Calculated properties

ilmenite-type MgTiO3 | r²SCAN | crystallographic density D_x: 3.90 g/cm3 | E_hull (compound itself excluded from the hull): -20 meV/atom | cohesive energy per atom: 6.22 eV per atom; vs measured: density 3.85 g/cm³ (hexagonal, 298 K)
cubic Sc2PdPt3Al2 [Pn-3m, #224] | PBE | crystallographic density D_x: 10.65 g/cm3 | cohesive energy per atom: 5.51 eV per atom | density of states at the Fermi level: 0.47 per eV per atom
monoclinic ZnTiB2O6 [C2/c, #15] | r²SCAN | heat of formation: -2.6 eV per atom
trigonal Mn2BiSb [P-3m1, #164], transition: Curie | r2SCAN linear response, Monte Carlo | T_C (linear response): 678 K
monoclinic Sr2FeGeO5 [Cc, #9] | r2SCAN+U | theoretical E_g^dir: 0.54 eV
rhombohedral PbMgO3 [R3c, #161] | HSE06 | bulk modulus calculated with the HSE06 hybrid functional: 141 GPa | elastic shear modulus μ at the HSE06 level: 75 GPa | HSE06 Young's modulus: 191 GPa
tetragonal Fe2Hg3Se2 [I4/mmm, #139] | r²SCAN | heat of formation: -0.2 eV per atom
tetragonal Ta4Rh5Sb5 [I-4, #82] | HSE06 | theoretical energy gap: 1.6 eV
orthorhombic PbFe2O4 [Ama2, #40], element: Fe | PBEsol+U+V (U and V by linear response) | maximum local magnetic moment (PBEsol+U+V): 3.61 μB
rhombohedral Au3In [R-3m, #166] | r²SCAN | V/N: 18 Å³/atom; vs measured: Au3In (Pmmn): volume 17.98 Å³/atom (diffraction)
RbLiZnBr4 [I-4] | r²SCAN | crystallographic density D_x: 3.09 g/cm3 | cohesive energy per atom: 2.81 eV per atom
orthorhombic Ra7Sr3(O2)10 [Pmmm, #47] | HSE06 | heat of formation: -1.8 eV per atom
tetragonal NaMnS2 [I-42d, #122] | r²SCAN | crystallographic density D_x: 2.82 g/cm3 | cohesive energy per atom: 3.57 eV per atom
trigonal HfSiPS2 [P-3m1, #164] | r2SCAN+rVV10 | crystallographic density D_x: 4.67 g/cm3 | E_hull (compound itself excluded from the hull): 6 meV/atom | cohesive energy per atom: 5.39 eV per atom
AuSn2P2 [C2/m] | the learned potential PET-MAD, at its own relaxed structure and not DFT's | volume per atom (ML potential): 24.33 Å³/atom | E_f (MLIP): 0.088 eV per atom | MLIP-predicted energy above the convex hull of competing phases: 188 meV/atom
hexagonal SrNi [P6_3/mmc, #194], double counting: fixed, kelvin: 600 | PBEsol+DMFT at 600 K with a fixed double counting, paramagnetic | band gap of the paramagnetic state from DMFT: 0.0 eV | DMFT mass renormalization: 1.4 | Sommerfeld constant per formula unit calculated within DMFT: 3.8 mJ/(mol K²) | maximum persistent local moment μ_loc (one Cartesian component, paramagnetic DMFT): 0.2 μB | max. local √⟨m_z²⟩ (DMFT): 0.91 μB
K2PdBr5 [P4/mcc] | r2SCAN+rVV10 | V/N: 33 Å³/atom
ScNi2In [Fm-3m], (110) surface, no spin | r²SCAN | E_surf: 1.4 J/m^2
cubic V6ReGe [Pm-3, #200] | r²SCAN | shear elastic modulus: 91 GPa | modulus of elasticity in tension: 241 GPa
CeFe2Si2 [I4/mmm] | r²SCAN | absolute value of the spin polarization at E_F: 49 %
monoclinic Ba2CuPdO4 [P2_1/m, #11] | r²SCAN | theoretical energy gap: 0.3 eV
hexagonal Hf2Zr [P6/mmm, #191] | r²SCAN | magnetization M: 0.0 μB per atom
Na2LiPS4 [I-4] | HSE06 | V/N: 21 Å³/atom
CaScNTe [P4/nmm] | HSE06 | theoretical energy gap: 1.9 eV